{"compound": "ordered Ta₀.₅Nb₀.₅N", "space_group": "P-6m2", "system": "(11-20) surface, 8.9 Å film", "method": "GGA-PBE", "work function [eV]": 4.0}
{"compound": "Mn2AlSb", "space_group": "P21", "system": "(100) surface, 14.8 Å film", "method": "GGA-PBE", "work function [eV]": 4.3}
{"compound": "ordered NbSe₀.₅Te₁.₅", "system": "sheet", "method": "DFT-LDA", "work function [eV]": 5.3}
{"compound": "2H graphite (carbon)", "system": "sheet, 3 layers", "measured": "C (graphene monolayer, P63/mmc): work function = 4.4 eV (monolayer, UPS)", "method": "rVV10", "remark": "doubtful", "work function [eV]": 4.3}
{"compound": "Bi₂In₂Ni₃", "space_group": "C2/m", "system": "(001) surface, 15.4 Å film", "method": "r²SCAN", "work function [eV]": 3.9}
{"compound": "HfWN2", "space_group": "P-6m2", "system": "(11-20) surface, 4.4 Å film", "method": "r²SCAN", "work function [eV]": 4.1}
{"compound": "WNbSe₄", "space_group": "Pmn2₁", "system": "sheet, 2 layers", "method": "PBE+D3(BJ)", "work function [eV]": 5.4}
{"compound": "GST-124", "system": "Sb-site Pb (Pb_Sb) (site 2 of 2) in a sheet, 25% Pb", "method": "DFT-LDA", "remark": "doubtful", "work function [eV]": 5.2}
{"compound": "Ta₂ZrC₃", "space_group": "P-3m1", "system": "(10-10) surface, 5.6 Å film", "method": "WC", "work function [eV]": 4.6}
{"compound": "copper monoselenide", "space_group": "P4/nmm", "system": "sheet, 4 layers", "method": "PBE+D3(BJ)", "work function [eV]": 5.5}
{"compound": "La₂TeI₂", "space_group": "R-3m", "system": "sheet, 1 layer", "method": "r2SCAN+D3(BJ)", "work function [eV]": 3.8}
{"compound": "CuZnO2", "space_group": "Pmma", "system": "(110) surface, 6.0 Å film", "method": "r2SCAN+D3(BJ)-ATM", "work function [eV]": 4.4}